{"compound": "SrCu3Ru4O12", "space_group": "Im-3", "method": "vdW-DF-C09", "remark": "doubtful", "volume [Å³ per atom]": 10.2}
{"compound": "19H-SiC", "space_group": "P3m1", "system": "+4.5% uniaxial strain along [0001]", "method": "DFT (PBEsol)", "applied uniaxial stress (σ > 0 for tension) [GPa]": 21.94}
{"compound": "HfSSe", "space_group": "C2/m", "method": "r2SCAN+rVV10", "remark": "doubtful: it includes the strain energy of another functional's geometry", "E_form [eV atom⁻¹]": -1.72}
{"compound": "β-NiZn", "space_group": "Pm-3m", "expt.": "volume 12.30 Å³/atom (diffraction)", "method": "PBE+rVV10L", "volume [Å³ per atom]": 12.0}
{"compound": "CsCl-type RuAl", "expt.": "bulk modulus 208 GPa (polycrystal, experimental column of Table 8)", "method": "optB88-vdW", "compression modulus [GPa]": 195}
{"compound": "SnGeO4", "space_group": "I4_1/a", "method": "PET-OMat-S (machine-learned potential)", "volume [Å³ per atom]": 10.8}
{"compound": "Ba2SnTiO6", "space_group": "P4/mmm", "system": "under 2 GPa", "method": "rigid-ion Morse (force field)", "volume [Å³ per atom]": 13.3}
{"compound": "Bi2SeTe2", "system": "sheet, +2% uniaxial strain in its plane, at right angles to a shortest lattice vector, other dimensions held", "method": "DFT (PBE)", "computed lowest direct band-gap energy E_dir [eV]": 1.134}
{"compound": "MnPdNi2", "space_group": "P4mm", "method": "DFT (PBE)", "ρ_calc [g/cm3]": 8.991, "mean nearest-neighbor separation [Å]": 2.550, "lattice parameter a [Å]": 2.782, "cell length c [Å]": 13.30, "d_avg (Ni site to first-shell neighbours) [Å]": 2.633}
{"compound": "Hg2PF", "space_group": "R3m", "method": "optB88-vdW", "DOS within ~0.2 eV of EF [states/eV per atom]": 0.218}
{"compound": "Sr2HfTiO6", "space_group": "Fm-3m", "method": "DFT (PBE)", "volume [Å³ per atom]": 13.3}
{"compound": "MgZnO2", "space_group": "P3m1", "system": "ε_[0001] = -0.8%, uniaxial", "expt.": "MgZnO2 (alloy, P63mc): band gap 4.5 eV (film)", "method": "GW (G0W0@PBE)", "computed energy band gap [eV]": 3.43}
{"compound": "Pt3Au5", "space_group": "P4mm", "method": "PET-OMat-S (machine-learned potential)", "frequency of the lowest Γ-point optical mode (negative values denote imaginary frequencies) [cm-1]": 23.52}
{"compound": "Sr2CaO3", "space_group": "P-3m1", "system": "ε_biax = +1.2% in the (0001) plane", "method": "r2SCAN meta-GGA", "computed energy band gap [eV]": 3.87}
{"compound": "VTaO4", "space_group": "Pnc2", "method": "DFT (PBE)", "DOS within ~0.4 eV of EF [states/eV per atom]": 0.381, "near-EF spin polarization [%]": 99.52, "largest atomic spin magnetic moment [μ_B]": 1.769}
{"compound": "In4PN3", "space_group": "P-43m", "method": "optB86b-vdW", "compression modulus [GPa]": 104}
{"compound": "Ga4P2AsSb", "space_group": "I-4", "system": "+0.8% biaxial strain in the (110) plane", "method": "DFT (PBEsol)", "(110) out-of-plane strain [%]": -0.433}
{"compound": "TaReSe3Te", "space_group": "P3m1", "method": "PBE+D3(BJ)", "volume [Å³ per atom]": 21.6}
{"compound": "SrCaHf2O6", "space_group": "Cmmm", "method": "r2SCAN meta-GGA", "ρ_calc [g/cm3]": 7.222, "mean nearest-neighbor separation [Å]": 2.166, "lattice parameter a [Å]": 8.009, "unit cell dimension b [Å]": 8.073, "cell length c [Å]": 4.130, "average distance from the Hf site to its 6 nearest neighbors [Å]": 2.071}
{"compound": "Mg3CdZn4O8", "space_group": "Pm", "method": "SevenNet-0 (machine-learned potential)", "remark": "without LO-TO splitting", "highest phonon wavenumber at q = 0 (without LO–TO splitting) [cm-1]": 551}
{"compound": "Zn2SSe", "space_group": "P6_3mc", "method": "DFT (PBEsol)", "computed lowest direct band-gap energy E_dir [eV]": 1.436}
{"compound": "Ga2AsSb", "space_group": "P-4m2", "method": "PET-OMAD-S (machine-learned potential)", "volume [Å³ per atom]": 20.7}
{"compound": "CdHgSeTe", "space_group": "P3m1", "method": "DFT (PBE)", "E_form [eV atom⁻¹]": -0.35}
{"compound": "Ca2TiSnO6", "space_group": "P4/mmm", "method": "PET-OMat-S (machine-learned potential)", "remark": "without LO-TO splitting", "highest phonon wavenumber at q = 0 (without LO–TO splitting) [cm-1]": 787}